## cubic Co4 Nb1 Ti1 (space group F-43m, no. 216)
PBEsol results
average volume per atom: 11.9 Å^3/atom

## hcp Ta
PBEsol results
average volume per atom: 18.2 Å^3/atom
expt.: Ta (P-421m): volume = 18.44 Å³/atom (295 K, diffraction)

## trigonal Al1 In1 N2 (space group P3m1, no. 156)
MACE-MPA-0 (machine-learned potential) results
average volume per atom: 13.2 Å^3/atom

## monoclinic Al2 As4 B1 In1 (space group Pm, no. 6), -1.6% uniaxial strain along [100]
SevenNet-0 (machine-learned potential) results
average volume per atom: 22.0 Å^3/atom

## SnCdSeTe (space group R3m)
LDA results
average volume per atom: 26.2 Å^3/atom

## tetragonal Al3 Co2 Fe1 Ni2 (space group I4mm, no. 107), -0.8% uniaxial strain along [100]
PBEsol results
average volume per atom: 11.4 Å^3/atom

## K2Li3GaO4 (space group P21/c), +1.6% biaxial strain in the (001) plane
PET-OMat-S+D3(BJ) (machine-learned potential) results
average volume per atom: 12.5 Å^3/atom

## trigonal Mo1 Re1 Se8 W2 (space group P3m1, no. 156), at 4 GPa
PBE+D3(BJ) results
average volume per atom: 18.4 Å^3/atom

## hexagonal Ag5 Ba1 (space group P6/mmm, no. 191), +1.6% biaxial strain in the (0001) plane
PBEsol results
average volume per atom: 21.9 Å^3/atom
expt.: unstrained Ag5 Ba1 (P6/mmm): volume = 22.42 Å³/atom (diffraction)

## cubic Ba₂CaWO₆, -1.6% biaxial strain in the (001) plane
PET-MAD-S 1.6 (machine-learned potential) results
average volume per atom: 14.5 Å^3/atom
expt.: unstrained Ba2CaWO6 (I4/m): volume = 14.76 Å³/atom (diffraction)

## hexagonal NiSb, -2% uniaxial strain along [0001]
r²SCAN results
average volume per atom: 17.0 Å^3/atom
expt.: unstrained NiSb (P63/mmc): volume = 17.28 Å³/atom (diffraction)

## monoclinic Co1 Cu1 Ni1 (space group Cm, no. 8), -3% uniaxial strain along [010]
MACE-MPA-0 (machine-learned potential) results
average volume per atom: 11.1 Å^3/atom